{"formula": "Pb4Ga4GeS12", "sg": "P-421c", "xc": "r2SCAN", "cell parameter a [angstrom]": 12.801, "lattice parameter c [angstrom]": 6.202, "lab value": "a = 12.673, c = 6.128 Å"}
{"formula": "cyanospinel potassium zinc cyanide", "xc": "LAK", "cell parameter a [angstrom]": 12.426, "lab value": "a = 12.565 Å (spinel)"}
{"formula": "calciotantite (CaTa4O11)", "xc": "HSEsol", "cell parameter a [angstrom]": 6.168, "lattice parameter c [angstrom]": 12.222, "lab value": "a = 6.217, c = 12.271 Å (diffraction)"}
{"formula": "aragonite-type barium carbonate", "xc": "r2SCAN+D4", "cell parameter a [angstrom]": 6.349, "b-axis lattice constant [angstrom]": 5.323, "lattice parameter c [angstrom]": 8.931, "lab value": "a = 5.31 Å (oP20, on the paper's own axes)"}
{"formula": "paraelectric antimony sulfide iodide", "sg": "Pnma", "xc": "optB88-vdW", "cell parameter a [angstrom]": 8.654, "b-axis lattice constant [angstrom]": 4.116, "lattice parameter c [angstrom]": 10.363, "lab value": "a = 8.49, b = 4.16, c = 10.1 Å (diffraction, on the paper's own axes)"}
{"formula": "PdPb2", "sg": "I4/mcm", "xc": "RPBE", "cell parameter a [angstrom]": 7.096, "lattice parameter c [angstrom]": 6.023, "lab value": "a = 6.865, c = 5.844 Å (C16)"}
{"formula": "α-quartz germania", "xc": "optB88-vdW", "cell parameter a [angstrom]": 4.969, "lattice parameter c [angstrom]": 5.720, "lab value": "a = 4.987, c = 5.652 Å (α-quartz type, 299 K)"}
{"formula": "perovskite yttrium orthoferrite", "xc": "vdW-DF3-opt2", "cell parameter a [angstrom]": 5.625, "b-axis lattice constant [angstrom]": 7.556, "lattice parameter c [angstrom]": 5.245, "lab value": "a = 5.282, b = 5.595, c = 7.605 Å (orthorhombic perovskite, Pbnm setting, on the paper's own axes)"}
{"formula": "Tl2TeI6", "sg": "P21/c", "xc": "vdW-DF-cx", "cell parameter a [angstrom]": 7.611, "b-axis lattice constant [angstrom]": 8.235, "lattice parameter c [angstrom]": 13.475, "lattice angle β [°]": 123.60, "lab value": "a = 7.765, b = 8.174, c = 13.756 Å (X-ray powder diffraction, on the paper's own axes)"}
{"formula": "Na3MoO4Cl", "sg": "P4/nmm", "xc": "PBE0", "cell parameter a [angstrom]": 7.505, "lattice parameter c [angstrom]": 5.347, "lab value": "a = 7.494, c = 5.341 Å (296 K, diffraction)"}
{"formula": "BeAl2O4", "sg": "Pnma", "xc": "rev-vdW-DF2", "cell parameter a [angstrom]": 9.460, "b-axis lattice constant [angstrom]": 5.508, "lattice parameter c [angstrom]": 4.450, "lab value": "a = 9.402, b = 5.475, c = 4.426 Å (diffraction, on the paper's own axes)"}
{"formula": "L12 LuPt3", "xc": "r2SCAN+D4", "cell parameter a [angstrom]": 4.040, "lab value": "a = 4.027 Å (diffraction)"}
{"formula": "rock-salt chromium mononitride", "sg": "Fm-3m", "xc": "PBE0", "cell parameter a [angstrom]": 4.141, "lab value": "a = 4.14 Å (cubic B1 rocksalt, paramagnetic, 300 K)"}
{"formula": "Cs2Cd3Te4", "sg": "Ibam", "xc": "vdW-DF3-opt2", "cell parameter a [angstrom]": 6.717, "b-axis lattice constant [angstrom]": 13.160, "lattice parameter c [angstrom]": 15.369, "lab value": "a = 6.667, b = 13.01, c = 15.39 Å (diffraction, on the paper's own axes)"}
{"formula": "Ba6SbB3S12", "sg": "P21/c", "xc": "r2SCAN", "cell parameter a [angstrom]": 12.983, "b-axis lattice constant [angstrom]": 21.227, "lattice parameter c [angstrom]": 8.499, "lattice angle β [°]": 101.91}
{"formula": "C14 TiCr2", "xc": "revPBE+D3", "cell parameter a [angstrom]": 4.806, "lattice parameter c [angstrom]": 7.698, "lab value": "a = 4.921, c = 7.984 Å (MgZn2 type)"}
{"formula": "In6S7", "sg": "P21/m", "xc": "PBEsol", "cell parameter a [angstrom]": 9.054, "b-axis lattice constant [angstrom]": 3.875, "lattice parameter c [angstrom]": 17.086, "lattice angle β [°]": 101.76, "lab value": "a = 9.088 Å (on the paper's own axes)"}
{"formula": "SrSn2Se4", "sg": "Fdd2", "xc": "vdW-DF3-opt2", "remark": "it relaxed far from the starting structure", "cell parameter a [angstrom]": 20.997, "b-axis lattice constant [angstrom]": 21.138, "lattice parameter c [angstrom]": 14.916, "lab value": "a = 21.892, b = 21.893, c = 13.547 Å (293 K, diffraction, on the paper's own axes)"}
{"formula": "TiAl3-type VPt3", "xc": "RPBE", "cell parameter a [angstrom]": 3.912, "lattice parameter c [angstrom]": 7.980, "lab value": "a = 3.86 Å (TiAl3 type (DO22))"}
{"formula": "B20 manganese monosilicide", "xc": "BEEF-vdW", "cell parameter a [angstrom]": 4.519, "lab value": "a = 4.548 Å (B20 (FeSi type))"}
{"formula": "corundum-type Ti2O3", "sg": "R-3c", "xc": "revPBE+D3", "cell parameter a [angstrom]": 5.065, "lattice parameter c [angstrom]": 13.839, "lab value": "a = 5.148, c = 13.636 Å (298 K)"}
{"formula": "BaGd2ZnO5", "sg": "Pnma", "xc": "r2SCAN+rVV10", "cell parameter a [angstrom]": 12.424, "b-axis lattice constant [angstrom]": 5.749, "lattice parameter c [angstrom]": 7.114, "lab value": "a = 12.497, b = 5.776, c = 7.16 Å (diffraction, on the paper's own axes)"}
{"formula": "La5Ge3", "sg": "P63/mcm", "xc": "PBEsol", "cell parameter a [angstrom]": 8.920, "lattice parameter c [angstrom]": 6.756, "lab value": "a = 8.946, c = 6.893 Å (polycrystal, powder X-ray diffraction)"}
{"formula": "copper aluminate spinel", "xc": "PBEsol", "cell parameter a [angstrom]": 8.079, "lab value": "a = 8.09 Å (H1_1 (spinel type), diffraction)"}
{"formula": "hafnium indium carbide MAX phase", "sg": "P63/mmc", "xc": "B3LYP", "cell parameter a [angstrom]": 3.353, "lattice parameter c [angstrom]": 14.887, "lab value": "a = 3.3, c = 14.73 Å (MAX phase)"}
{"formula": "scheelite LLF", "xc": "r2SCAN+rVV10", "cell parameter a [angstrom]": 5.084, "lattice parameter c [angstrom]": 10.479, "lab value": "a = 5.126, c = 10.53 Å (scheelite, single crystal)"}
{"formula": "alpha-BeCl2", "sg": "Ibam", "xc": "PBEsol", "cell parameter a [angstrom]": 5.710, "b-axis lattice constant [angstrom]": 10.470, "lattice parameter c [angstrom]": 5.199, "lab value": "a = 5.285, b = 9.807, c = 5.227 Å (diffraction, on the paper's own axes)"}
{"formula": "Ru2VSi", "sg": "Fm-3m", "xc": "BEEF-vdW", "cell parameter a [angstrom]": 5.942}
{"formula": "Sb5O7I", "sg": "P21/c", "xc": "r2SCAN+D4", "cell parameter a [angstrom]": 6.803, "b-axis lattice constant [angstrom]": 12.732, "lattice parameter c [angstrom]": 13.531, "lattice angle β [°]": 121.15}
{"formula": "C15 NbCo2", "sg": "Fd-3m", "xc": "vdW-DF2", "cell parameter a [angstrom]": 6.873, "lab value": "a = 6.75 Å (MgCu2 type (C15))"}
{"formula": "monoclinic germanium phosphide", "xc": "PBEsol", "cell parameter a [angstrom]": 14.394, "b-axis lattice constant [angstrom]": 3.676, "lattice parameter c [angstrom]": 8.974, "lattice angle β [°]": 97.32, "lab value": "a = 15.14, b = 3.638, c = 9.19 Å (on the paper's own axes)"}
{"formula": "B2 YCu", "xc": "optB86b-vdW", "cell parameter a [angstrom]": 3.448, "lab value": "a = 3.476 Å (CsCl type, 298 K)"}